Task: estimate the r2SCAN result for MnPdGe in Pnma, No. 62 (remark: the magnetic order is undecided).
Answer: net moment 0.0 μB per atom
Experiment gives MnPdGe (P-62m) a net moment of 1.17 μB/atom (at 6 K).

Task: estimate the r2SCAN result for LiLuSe₂ in R3̄m, No. 166.
Answer: volume 22 Å³ per atom

Task: estimate the r2SCAN result for Fe₇NiN₂ in Fm3̄m, No. 225.
Answer: net moment 2.0 μB per atom

Q: What does r2SCAN give for Mg₂VMoO₆ in R3, No. 146?
A: The volume is 10 Å³ per atom.

Task: estimate the PBEsol+DMFT at 600 K with U = 7.3 eV result for CrCO3 in C2/m (u: 7.3, double counting: following, kelvin: 600).
Answer: magnetic ions' share of the states at the poorer edge of the gap by DMFT, taken as 0 if there is no gap or a wide band sets it 53 %

Task: estimate the r2SCAN+U result for Ba₃MnRu₂O₉ in P3̄m1, No. 164.
Answer: volume 13 Å³ per atom

Task: estimate the HSEsol result for Tl₃NbS₄ in I4̄3m, No. 217.
Answer: theoretical least direct gap 3.06 eV, density 6.30 g/cm³ and energy above competing phases 5 meV/atom
Measurements on it find a band gap of 2.58 eV.

Task: estimate the r2SCAN+U result for KMoF₆ in P4₂/mcm, No. 132 (remark: the magnetic order is undecided).
Answer: net moment 0.1 μB per atom

Q: What does r2SCAN give for YMnPt in Pnma, No. 62?
A: The largest atomic moment is 4.08 μB, the magnetisation is 0.00 T, the size of the spin polarisation at Fermi level is 0.0 % and the lead of parallel spins over the best other order is -38 meV per magnetic atom.

Task: estimate the r2SCAN result for BeB2C2 in Imm2.
Answer: density 2.31 g/cm³ and cohesive energy 6.39 eV/atom

Q: What does r2SCAN give for EuAlH₅ in Immm, No. 71?
A: The density is 4.38 g/cm³, the energy above competing phases is 66 meV/atom and the cohesive energy is 2.83 eV/atom.

Task: estimate the the Hubbard-I limit (on PBEsol, with multiplets scaled to measurement) result for LaEuO2Se in Cmcm.
Answer: f ion's valence in the Hubbard-I limit 3 and energy to bring an electron from the filled bands into the f shell, in the Hubbard-I limit 2.1 eV